{"formula": "Pt₂Ag₅Au₅", "sg": "Pmma", "case": "2/2 superlattice", "xc": "GGA-PBEsol", "ΔHf [eV/atom]": 0.0}
{"formula": "Ti₆SnGeN₂", "sg": "C2/m", "case": "2/2 superlattice", "xc": "SevenNet-0 (machine-learned potential)", "ΔHf [eV/atom]": -1.1}
{"formula": "MnCoFe2Al8", "sg": "P4/mmm", "case": "1 + 1 superlattice", "xc": "GGA-PBEsol", "ΔHf [eV/atom]": -0.4}
{"formula": "Sr₂FeRuO₆", "sg": "Fm3̄m", "xc": "OFR2", "remark": "doubtful: it includes the strain energy of another functional's geometry", "ΔHf [eV/atom]": -2.0}
{"formula": "triiron aluminide (Fe₃Al)", "sg": "Pm3̄n", "xc": "r²SCAN", "ΔHf [eV/atom]": -0.1, "measured": "Fe3Al (Fm-3m): formation enthalpy = -78 kJ/mol (assessed experimental data)"}
{"formula": "MgCdTe2", "sg": "P4/mmm", "xc": "GGA-PBEsol", "ΔHf [eV/atom]": -0.5}
{"formula": "MgAgHf₂Zr₂Pd₂", "sg": "P4mm", "case": "2/2 superlattice", "xc": "MS-PBEl", "remark": "doubtful: it includes the strain energy of another functional's geometry", "ΔHf [eV/atom]": -0.4}
{"formula": "PdCuTe₂Se₂", "sg": "P2", "case": "4/4 superlattice", "xc": "GGA-PBEsol", "ΔHf [eV/atom]": -0.2}
{"formula": "KInAs", "sg": "C2/m", "xc": "HSE", "ΔHf [eV/atom]": -0.5}
{"formula": "In3GaTeSeS2", "sg": "Pm", "case": "2 + 2 superlattice", "xc": "r²SCAN", "remark": "doubtful: it includes the strain energy of another functional's geometry", "ΔHf [eV/atom]": -0.6}
{"formula": "TaAl₂", "sg": "Pnma", "xc": "LAK", "remark": "doubtful: it includes the strain energy of another functional's geometry", "ΔHf [eV/atom]": -0.3}
{"formula": "AgCu₃Au₃In", "sg": "P3m1", "case": "2/2 superlattice", "xc": "r²SCAN", "ΔHf [eV/atom]": 0.0}
{"formula": "CdAlPd₂", "sg": "Fm3̄m", "xc": "optB86b-vdW", "remark": "doubtful: it includes the strain energy of another functional's geometry", "ΔHf [eV/atom]": -0.6}
{"formula": "NbMo₅", "sg": "C2/m", "xc": "r2SCAN+SOC", "remark": "doubtful: it includes the strain energy of another functional's geometry", "ΔHf [eV/atom]": -0.1}
{"formula": "Cs2Tl2NiPdSe4", "sg": "Pmm2", "case": "1 + 1 superlattice", "xc": "r2SCAN+rVV10", "ΔHf [eV/atom]": -0.7}
{"formula": "Fe₃Ge", "sg": "Pm3̄n", "xc": "r²SCAN", "ΔHf [eV/atom]": -0.1}
{"formula": "TaNbAu6Zn4", "sg": "P4/mmm", "case": "1 + 1 superlattice", "xc": "r²SCAN", "ΔHf [eV/atom]": -0.2}
{"formula": "Ga₂AlBP₃Sb", "sg": "P3m1", "case": "2/2 superlattice", "xc": "HSE", "remark": "doubtful: it includes the strain energy of another functional's geometry", "ΔHf [eV/atom]": -0.1}
{"formula": "Ca₂CdZnSe₂S₂", "sg": "Pmm2", "case": "1/1 superlattice", "xc": "r²SCAN", "ΔHf [eV/atom]": -1.4}
{"formula": "NiCu₃", "sg": "I4/mmm", "xc": "GGA-PBEsol", "ΔHf [eV/atom]": 0.0}
{"formula": "Nb₂PN", "sg": "P6₃/mmc", "xc": "PET-OMat-S (machine-learned potential)", "ΔHf [eV/atom]": -0.9}
{"formula": "AgAuCu₄", "sg": "C2/m", "case": "2/2 superlattice", "xc": "MACE-MPA-0 (machine-learned potential)", "ΔHf [eV/atom]": 0.0}
{"formula": "ZrTl3Cd3", "sg": "R-3m", "case": "1 + 1 superlattice", "xc": "HSE", "ΔHf [eV/atom]": 0.0}
{"formula": "VCoSi2", "sg": "P4/nmm", "xc": "PET-OMat-S (machine-learned potential)", "ΔHf [eV/atom]": -0.4}
{"formula": "Pb₃SnSe₂S₂", "sg": "Pmm2", "case": "2/2 superlattice", "xc": "GGA-PBEsol", "ΔHf [eV/atom]": -0.5}
{"formula": "TiTaRuCo₃", "sg": "R3m", "xc": "MACE-MPA-0 (machine-learned potential)", "ΔHf [eV/atom]": -0.2}
{"formula": "A15 trichromium silicide", "xc": "HSE", "remark": "doubtful: it includes the strain energy of another functional's geometry", "ΔHf [eV/atom]": 0.5, "measured": "formation enthalpy = -33 kcal/mol (298 K)"}
{"formula": "MnNi₅", "sg": "Amm2", "xc": "MACE-MPA-0 (machine-learned potential)", "ΔHf [eV/atom]": 0.0}
{"formula": "CrTi₂HfC₂N₂", "sg": "Cm", "case": "4/4 superlattice", "xc": "MACE-MPA-0 (machine-learned potential)", "ΔHf [eV/atom]": -1.1}
{"formula": "ScCo₂Ga₂", "sg": "I4/mmm", "xc": "r²SCAN", "ΔHf [eV/atom]": -0.3}
{"formula": "AgCuGa₂Se₂Te₂", "sg": "C2", "xc": "PET-OMat-S+D3(BJ) (machine-learned potential)", "ΔHf [eV/atom]": -0.3}
{"formula": "Pd₄AgAuSn₂", "sg": "P4/nmm", "case": "2/2 superlattice", "xc": "GGA-PBEsol", "ΔHf [eV/atom]": -0.4}